Computed values

According to DFT (LDA), C1 Hf1 N2 Zr2 (P3m1) (8 GPa) has a total density of states (TDOS) at E_F of 0.308 states/eV per atom.
According to DFT (LDA), GeSiO4 (C2) (+0.8% biaxial strain in the (001) plane) has a distance from Si to its farthest first-shell neighbor of 1.627 Å and a strain component in the direction normal to (001) of -0.093 %.
According to GFN1-xTB (tight binding), ordered Si0.375Ge0.625 (Pmm2) (biaxial ε_∥ = -1.5%, (100) plane) has a minimum optical phonon frequency ω_min at the Γ point (imaginary modes negative) of 65.14 cm⁻¹.
According to DFT-PBEsol, Cd2SSe (P3m1) (+0.75% uniaxial strain along [0001]) has an energy relative to the unstrained structure of 0.258 meV/atom and a uniaxial stress (tension positive) of 0.484 GPa.
At the PET-OMat-S (machine-learned potential) level, Cr1 N3 Nb1 Ti1 (P-3m1) (33% unlike-species pairs, P-3m1 ordering) shows a bulk modulus of 250 GPa.
According to DFT-PBE, Ni1 Pd1 Tl1 (Pnma) has a lattice parameter along the a axis of 5.750 Å, a unit-cell edge length b of 3.975 Å and a cell parameter along the c axis of 8.585 Å.
According to SCAN, a two-dimensional (2D) nanosheet of S1 Se1 Sn1 (under an in-plane biaxial strain of +4.8%) has a computed lowest direct band-gap energy E_dir of 1.671 eV.
At the DFT (LDA) level, ordered Al0.5Ga0.5N (C2/m) shows a formation energy of -0.8 eV atom⁻¹.
At the DFT-PBEsol level, Mo3AlC2 MAX phase (biaxial ε_∥ = -2.4%, (0001) plane) shows a cell volume per atom of 12 Å³ per atom.
According to DFT (LDA), Nb2 Ni1 O8 Sn1 (C2/m) (with the lattice vectors of NiSnV2O8) has a magnetization M of 0.2 μB/atom.
According to PBEsol+U, Ge1 Hf1 O6 Sr2 (Fm-3m) has an average electron effective mass of 0.37 m0.
At the DFT-PBEsol level, a two-dimensional (2D) nanosheet of Se4 Sn1 Ta1 shows an electron work function of 5.4 eV.
At the PET-MAD-S 1.6 (machine-learned potential) level, F6 Mg2 Rb1 Tl1 (P4/mmm) shows a Hill shear modulus of 46.46 GPa, a modulus of elasticity (Hill average) of 114.6 GPa, a single-crystal elastic constant C11 of 128.3 GPa, a single-crystal elastic constant C12 of 43.13 GPa, a single-crystal elastic constant C13 of 43.33 GPa and a single-crystal elastic constant C33 of 128.6 GPa.
According to DFT-PBEsol, Cs2 S3 (Cmc21) (+2% equibiaxial strain in (010), other strain components zero) has a computed lowest direct band-gap energy E_dir of 1.338 eV.
According to r2SCAN+D3(BJ), Te-I (remark: without LO-TO splitting) has a highest-frequency Γ mode without LO–TO splitting of 138 cm⁻¹. Experiment gives Te (P3221) a highest zone-centre phonon of 142 cm⁻¹ (Raman).
At the PET-MAD-S 1.6 (machine-learned potential) level, Al1 O4 Sc1 Zn1 (R3m) (biaxial ε_∥ = -1%, (0001) plane) shows an energy relative to the unstrained structure of 1.981 meV/atom and an average in-plane stress (tensile positive) of -3.108 GPa.